Task: estimate the HSE06 result for rhombohedral KCuCl2 (R-3m).
Answer: calculated band gap 4.8 eV

Task: estimate the HSE12 result for hcp Ni (P6_3/mmc) (+3% shear strain between [1-100] and [11-20]).
Answer: calculated band gap 0.0 eV
In the lab, unstrained Ni (Fm-3m) shows a band gap of 0 eV (a metal, no gap).

Task: estimate the BEEF-vdW result for trigonal PdAuAgSn2 (P3m1).
Answer: calculated band gap 0.0 eV

Q: What does HSE06 give for tetragonal InAl2NP2 (I-4m2) (-4.5% uniaxial strain along [001], other dimensions held)?
A: The calculated band gap is 1.4 eV.

Q: What does AM05 give for orthorhombic FeAl (Imma) (at 2 GPa)?
A: The calculated band gap is 0.0 eV.
In experiments on FeAl (Pm-3m) at ambient pressure, the band gap is 0 eV (metallic, no gap).

Task: estimate the PBEsol result for trigonal MgCd2S2Te (P3m1) (remark: doubtful: the gap is so narrow that the bands may be crossed or inverted).
Answer: calculated band gap 0.1 eV

Q: What does HSE06 give for YPtSb (F-43m)?
A: The calculated band gap is 0.8 eV.
When it is measured, the band gap is 0.16 eV (high-temperature resistivity).

Task: estimate the HSE06 result for orthorhombic Cs3RbSr2Ca2As4 (Fmm2).
Answer: calculated band gap 1.8 eV

Q: What does HSE06 give for tetragonal NbTi2AlB (P4/mmm)?
A: The calculated band gap is 0.0 eV.

Task: estimate the optB88-vdW result for NbTiGe2 (P2/m).
Answer: calculated band gap 0.0 eV

Q: What does HSE06 give for Ti3RhNi2 (P4/mmm)?
A: The calculated band gap is 0.0 eV.

Task: estimate the rev-vdW-DF2 result for CoNi2Mn (R-3m).
Answer: calculated band gap 0.0 eV

Task: estimate the HISS+SOC result for cubic ZrCu2Ga (Fm-3m) (-0.75% uniaxial strain along [111]).
Answer: calculated band gap 0.0 eV

Q: What does GW (G0W0@PBE) give for AgC2N3 (Pnma) (-3% uniaxial strain along [001])?
A: The calculated band gap is 5.5 eV.

Task: estimate the rVV10 result for rhombohedral Bi2Te3 (R-3m) (-3% uniaxial strain along [11-20]).
Answer: calculated band gap 0.3 eV
When unstrained Bi2Te3 (R-3m) is measured, the band gap is 0.13 eV (298 K).

Q: What does DD-RSH-CAM give for SrHN (Cmcm)?
A: The calculated band gap is 3.3 eV.

Task: estimate the HSE06 result for monoclinic Sr2CdAgIn2 (Cm).
Answer: calculated band gap 0.0 eV

Q: What does HSE06 give for triclinic Au2InSn7 (P1)?
A: The calculated band gap is 0.0 eV.

Q: What does HSE06 give for Fr2Tl2I3Br (Pm) (+1% uniaxial strain along [001])?
A: The calculated band gap is 3.8 eV.

Task: estimate the DD-r²SCANH result for monoclinic NaSr2AcTe2Se2 (P2/m) (+3% uniaxial strain along [010]).
Answer: calculated band gap 2.6 eV

Task: estimate the LC-ωPBE result for CuSiO3 (Pmma) (-3% uniaxial strain along [010]) (remark: not the ground state).
Answer: calculated band gap 8.9 eV
In experiments on unstrained CuSiO3 (dehydrated dioptase, R-3), the band gap is 3.52 eV (powder, 300 K, UV-VIS reflectance).

Q: What does GW (G0W0@PBE) give for cubic VMo (Pm-3m)?
A: The calculated band gap is 0.0 eV.

Task: estimate the r2SCAN result for IrAs2 (P21/c) (on the lattice of CoAs2).
Answer: calculated band gap 1.2 eV
Measurements on unstrained IrAs2 (P21/c) find an optical gap of 1.0 eV (298 K, approximate).

Task: estimate the HSE12 result for Pt4NbV3 (I4/mmm).
Answer: calculated band gap 0.0 eV